DFT results

crystal & space group & case & theory & remark & computed band gap [eV] & measured \\
\hline
zirconium tungsten molybdenum silicide (ZrWMo2Si4) & Pmm2 & - & r²SCAN+rVV10 & - & 0.00 & - \\
ordered GeS0.5Se0.5 & Pmn21 & -0.8% biaxial strain parallel to (010) & PBE0@PBE & - & 1.78 & unstrained GeS0.5Se0.5 (alloy, Pnma): band gap = 1.38 eV (polarised absorption and photoreflectance) \\
titanium vanadium niobium oxide (TiV2NbO8) & Pmmm & 20 GPa & DFT (PBEsol) & - & 0.00 & - \\
Mn2ReCSn & P4/mmm & +0.5% biaxial strain in the (001) plane & DFT (PBE) & - & 0.00 & - \\
ordered Ge0.5Sn0.5O & P4mm & - & HSE06@PBE & - & 1.40 & - \\
Pt4Ni4GeSi7 & Pm & -1.2% biaxial strain in the (001) plane & DFT (PBE) & - & 0.00 & - \\
Bi3SbS3Te3 & - & sheet, -1% biaxial strain in its plane & HSE06@PBE & - & 1.38 & - \\
CuAu-ordered Al0.5In0.5As & P-4m2 & +2.4% biaxial strain parallel to (001) & HSE06@PBE & - & 1.31 & - \\
rutile SnO2 & P42/mnm & started as Imma & PBE0@PBE & - & 3.47 & band gap = 3.6 eV (n-type) \\
lithium fluoride (LiF) & Fm-3m & - & PBE0@PBE & - & 12.47 & band gap = 13.6 eV (direct) \\
Sn3Si5 & Cmm2 & +2% uniaxial strain along [100] & DFT (PBEsol) & - & 0.00 & - \\
ordered Hf0.25Ti0.75O2 & Cm & - & HSE06 hybrid DFT & - & 4.41 & - \\
KLaInTaO6 & P4mm & - & HSE06 hybrid DFT & - & 2.89 & - \\
silver lanthanum oxide (AgLaO2) & P63/mmc & - & PBE+D3 & - & 2.75 & - \\
In3Al2N2Sb3 & Imm2 & - & TPSS & - & 0.00 & - \\
ordered InGa0.5Al0.5O3 & P-6m2 & - & GW (G0W0@PBE) & - & 3.07 & - \\
Ga2O3 & Ia-3 & at 10 GPa & PBE0@PBE & - & 4.95 & Ga2O3 (monoclinic beta, C2/m) at ambient pressure: band gap = 4.56 eV (ceramic, UV-vis absorption) \\
rutile (TiO2) & - & - & HSE06 hybrid DFT & - & 3.34 & band gap = 3.1 eV (rutile, bulk) \\
intermetallic RuIr & P4/mmm & +1.5% biaxial strain parallel to (001) & DFT (PBEsol) & - & 0.00 & - \\
intermetallic CoRuAl2 & P4/mmm & +1.5% [001] uniaxial strain & WC & - & 0.00 & - \\
ordered Zr0.5Ti0.5Ge2O6 & C2 & [001]–[010] shear strain: +1.2% & DFT (PBE) & - & 3.27 & - \\
ScGaSi2O7 & C2 & - & DFT (PBEsol) & - & 3.85 & - \\
gallium vanadium oxide (GaVO4) & P-421m & - & DFT (PBE) & - & 0.55 & - \\
ordered PdNiGe0.75Si1.25 & Pm & using the Co4Ni4Ge3Si5 cell parameters & r2SCAN meta-GGA & - & 0.00 & - \\
CoCu4 & R-3m & - & r2SCAN meta-GGA & - & 0.00 & - \\
BiGaO3 & R3c & -2.25% biaxial strain in the (0001) plane & DFT-LDA & - & 3.01 & - \\
Ba2BiTaO6 & R-3 & -2% biaxial strain in the (0001) plane & GW (G0W0@PBE) & - & 3.45 & Ba2BiTaO6 (R-3): band gap = 3.2 eV (film, 40 nm, optical absorption) \\
Cu3TeS3Cl & R3m & - & r²SCAN0 & - & 2.57 & - \\
niobium tungsten sulfide (NbWS4) & P-6m2 & -0.8% biaxial strain parallel to (0001) & rev-vdW-DF2 & - & 0.00 & - \\
ordered Cd0.5Zn0.5O & R3m & +3% biaxial strain parallel to (10-10) & HSE03 & doubtful: the step to a band edge, which was taken from another method's bands, may not hold here & 0.95 & - \\
ordered Ga0.75Al0.25N & P-43m & - & HSE06@PBE & - & 3.40 & Ga0.75Al0.25N (alloy, amorphous): optical gap = 4.1 eV (film, from transmission cutoff near 300 nm, UV-visible transmission) \\
ordered HfS0.5Se1.5 & P3m1 & - & HSE06 hybrid DFT & - & 0.97 & HfS0.5Se1.5 (alloy, P-3m1): band gap = 1.35 eV (300 K, optical absorption edge) \\